DFT results

When Sr2TiSnO6 (Fm-3m) (biaxial ε∥ = +2%, (001) plane) is calculated with rigid-ion Morse (force field), the atomic volume is 13.0 Å³ per atom.

When InGaAl2O6 (R3) (biaxial ε∥ = -3.6%, (0001) plane) is calculated with PBE+D3(BJ), the atomic volume is 9.4 Å³ per atom.

We ran DFT-PBE on Cs2FBr (R-3m) and found that its atomic volume is 38.1 Å³ per atom.

As measured, Pr2O3 (P321) has a volume of 15.40 Å³/atom (diffraction). We ran MACE-MPA-0 (machine-learned potential) on praseodymium(III) oxide (Pr2O3) (P-3m1) and found that its atomic volume is 16.1 Å³ per atom.

As measured, Cs2SnI6 (Fm-3m) has a volume of 43.67 Å³/atom (293 K, diffraction). We ran DFT-PBE on cesium tin(IV) iodide (Cs2SnI6) (Fm-3m) and found that its atomic volume is 48.6 Å³ per atom.

We ran MS2 on Ga3PAs2 (P3m1) and found that its atomic volume is 22.2 Å³ per atom.

In the lab, HgSe (F-43m) shows a volume of 28.07 Å³/atom (diffraction). We ran DFT (LDA) on zinc blende mercury selenide (F-43m) and found that its atomic volume is 28.2 Å³ per atom.

Measurements on GaInO3 (P63/mmc) find a volume of 11.42 Å³/atom (diffraction). We ran DFT (LDA) on GaInO3 (R3c) and found that its atomic volume is 10.9 Å³ per atom.

We ran DFT-PBEsol on BaCuIrAs2 (I-4m2) and found that its atomic volume is 20.6 Å³ per atom.

When Al8BC5 (R-3m) (uniaxially strained by +0.8% along [0001]) is calculated with DFT-PBEsol, the atomic volume is 11.9 Å³ per atom.

Experiment gives unstrained SiC (R3m) a volume of 10.33 Å³/atom (diffraction). When silicon carbide (SiC) (Amm2) (biaxial ε∥ = +2%, (001) plane) is calculated with non-SCC DFTB (tight binding), the atomic volume is 11.6 Å³ per atom.

In experiments on Cr2O3 (R-3c) at ambient pressure, the volume is 9.64 Å³/atom (diffraction). When α-chromia (pressurized to 5 GPa) is calculated with PET-OMat-S (machine-learned potential), the atomic volume is 10.1 Å³ per atom.

In experiments on CuGaSe2 (I-42d), the volume is 21.76 Å³/atom (293 K, diffraction). We ran PET-OMat-S (machine-learned potential) on chalcopyrite copper gallium diselenide and found that its atomic volume is 22.6 Å³ per atom.

When ZrWSi4 (F222) is calculated with DFT-PBEsol, the atomic volume is 14.7 Å³ per atom.

In the lab, LiAuS (Fddd) shows a volume of 18.69 Å³/atom (153 K, diffraction). When LiAuS (Fddd) is calculated with PBE+D3(BJ), the atomic volume is 18.1 Å³ per atom.

We ran PET-OMAD-S (machine-learned potential) on zinc blende gallium antimonide (pressurized to 3 GPa) and found that its atomic volume is 27.0 Å³ per atom.

We ran PET-OMAD-S (machine-learned potential) on K3BrI2 (P4/mmm) and found that its atomic volume is 35.4 Å³ per atom.

When HfNbPtSe6 (P3m1) is calculated with PBE+D3(BJ), the atomic volume is 22.0 Å³ per atom.

When HfZrSnSe6 (P3m1) is calculated with PBE+D3(BJ), the atomic volume is 24.8 Å³ per atom.

We ran DFT-r2SCAN on AsTaO4 (Cmmm) and found that its atomic volume is 12.1 Å³ per atom.

When Pb3Sn2Se2Te3 (I4mm) (-3% uniaxial strain along [110]) is calculated with PET-MAD-S 1.6 (machine-learned potential), the atomic volume is 31.4 Å³ per atom.

We ran MACE-MPA-0 (machine-learned potential) on ordered Li3Cd0.5Zn0.5 (R-3m) (biaxial ε∥ = -1.2%, (0001) plane) and found that its atomic volume is 17.3 Å³ per atom.

We ran DFT-PBE on ordered AlAs0.75Sb0.25 (Cm) and found that its atomic volume is 25.1 Å³ per atom.

We ran PET-OMat-S (machine-learned potential) on CsRbTeI6 (F-43m) (uniaxially strained by +3% along [001]) and found that its atomic volume is 48.9 Å³ per atom.

We ran RPBE on BST50 (BaSrTi2O6) (Amm2) and found that its atomic volume is 13.3 Å³ per atom.

When Co2PtPd (Pmmm) is calculated with DFT-PBEsol, the atomic volume is 12.9 Å³ per atom.

We ran DFT-PBE on Pb4SSeTe2 (Pmm2) and found that its atomic volume is 32.0 Å³ per atom.

We ran PET-OMAD-S (machine-learned potential) on ordered Ag3Zn0.5Mg0.5 (P4/mmm) and found that its atomic volume is 16.4 Å³ per atom.

When ordered InTe0.5Se0.5 (P4/mmm) is calculated with DFT-r2SCAN, the atomic volume is 26.2 Å³ per atom.

As measured, unstrained RuAl (Pm-3m) has a volume of 13.39 Å³/atom (diffraction). We ran DFT-r2SCAN on B2 RuAl (Pm-3m) (-2.4% biaxial strain in the (001) plane) and found that its atomic volume is 12.9 Å³ per atom.

When Ge3SSeTe (P3m1) is calculated with DFT (LDA), the atomic volume is 21.8 Å³ per atom.

When ordered Ta0.75Nb0.25C (R-3m) is calculated with PET-MAD-S 1.6 (machine-learned potential), the atomic volume is 11.2 Å³ per atom.